DFT results

| Compound | Space group | System | experiment | Functional | Remark | Result |
|---|---|---|---|---|---|---|
| δ-VN | - | - | Debye temperature 420 K (B1, calorimetric, computed per mole of metal atoms only, low-temperature specific heat) | AM05 | - | compressional wave velocity v_p 9.48 km/s; shear wave velocity 5.18 km/s; Debye temperature T_D 838 K |
| URu2Si2 | I4/mmm | - | a = 4.12, c = 9.5 Å (tetragonal) | r2SCANh | - | lattice parameter along the a axis 4.164 Å; lattice parameter c 9.543 Å |
| iridarsenite (IrAs2) | - | r2SCAN-optimized structure | optical gap 1.0 eV (arsenopyrite type, powder, 298 K, approximate value, diffuse reflectance) | HSE06 with spin-orbit coupling | - | calculated band gap E_g 1.30 eV |
| orthorhombic Cr3C2 | Pnma, #62 | - | volume 9.02 Å³/atom (diffraction) | PBE+D3 | - | volume 8.6 Å^3/atom |
| perovskite KCoF3 | Pm-3m, #221 | - | highest zone-centre phonon 423 cm⁻¹ (at room temperature, by infrared reflectivity, on a single crystal) | r2SCAN+rVV10 | without LO-TO splitting | highest optical phonon frequency at Γ 456 cm-1 |
| lawrencite (FeCl2) | R-3m, #166 | - | ordered moment 4.5 μB (for Fe, neutron diffraction) | r2SCAN+rVV10 | - | Fe spin moment 3.53 μB |
| ScCu2 | I4/mmm | - | - | r2SCAN+rVV10 | - | energy required to separate the solid into free neutral atoms 4.40 eV atom⁻¹ |
| tetragonal RbSn2Br5 | I4/mcm, #140 | - | - | DFT (PBEsol) | - | volume 31.4 Å^3/atom |
| Tm2CdS4 thiospinel | - | - | - | SCAN | - | enthalpy of formation -1.93 eV atom⁻¹ |
| monoclinic Li(H2SeO3)(HSeO3) | Pc, #7 | - | - | r2SCANh | - | lattice parameter along the a axis 5.440 Å; length of lattice vector b 7.929 Å; lattice parameter c 7.117 Å; unit-cell angle β 122.89 ° |
| Ni3Sn-type LaAl3 | P63/mmc | - | formation enthalpy -176 kJ/mol (powder, direct calorimetry) | PBE+D3 | - | enthalpy of formation -0.43 eV atom⁻¹ |
| CdI2-type TiCl2 | - | - | - | BEEF-vdW | - | volume 23.7 Å^3/atom |